Computed values

Task: estimate the DFT-r2SCAN result for BaHBrCl (Pm) (+1% biaxial strain in the (001) plane).
Answer: volume 27.5 Å^3/atom

Task: estimate the DFT-HSE06 result for B20 RuGe (uniaxially strained by +1% along [111]) (remark: doubtful).
Answer: theoretical smallest valence-to-conduction band gap at the same k-point 0.659 eV
Experiment gives unstrained RuGe (B20 cubic, P213) a band gap of 0.15 eV (ceramic, electrical resistivity).

Task: estimate the DFT-PBEsol result for Sr2SH2 (I4/mmm) (on the lattice of Ba2SH2) (remark: without LO-TO splitting).
Answer: highest phonon wavenumber at q = 0 (without LO–TO splitting) 832 1/cm

Q: What does r2SCAN+D3(BJ) give for Ba3BPO3 (P63/mmc)?
A: The formation energy per atom is -2.53 eV/atom.

Q: What does SevenNet-l3i5 (machine-learned potential) give for antiperovskite tetracobalt nitride ((001) biaxial strain, ε = +1.6%) (remark: without LO-TO splitting)?
A: The highest phonon wavenumber at q = 0 (without LO–TO splitting) is 449 1/cm.

Task: estimate the r2SCAN+SOC result for Ta4ZnC2S (P-6m2).
Answer: DOS near E_F (about ±0.2 eV) 0.429 states/eV per atom

Q: What does DFT (LDA) give for NaCl-type magnesium selenide?
A: The direction-averaged optical dielectric constant is 6.710, the directionally averaged long-wavelength refractive index is 2.590 and the birefringence (n_e − n_o) is 0.000.
Measurements on it find an electronic permittivity of 5.95 (rock-salt) and a refractive index of 2.44 (rock salt, at 589 nm).

Task: estimate the DFT-r2SCAN result for Ca2N2F (C2/c) ((001) biaxial strain, ε = +2%) (remark: without LO-TO splitting).
Answer: highest phonon wavenumber at q = 0 (without LO–TO splitting) 1230 1/cm

Task: estimate the WC result for LiHg2BSe4 (I-4) ((001) biaxial strain, ε = +3%).
Answer: theoretical smallest valence-to-conduction band gap at the same k-point 0.593 eV

Task: estimate the Stillinger-Weber (force field) result for zinc-blende CdS (F-43m) (+2.4% uniaxial strain along [111]).
Answer: strain-induced change in total energy 4.882 meV atom⁻¹ and σ_uniaxial (tensile > 0) 2.622 GPa

Task: estimate the DFT-HSE06 result for Sr4Ir4AlSnSi2 (I4mm).
Answer: formation energy per atom -0.71 eV/atom

Q: What does DFT-HSE06 give for ordered Ga0.75Al0.25As0.25Sb0.75 (P3m1)?
A: The volume is 27.5 Å^3/atom.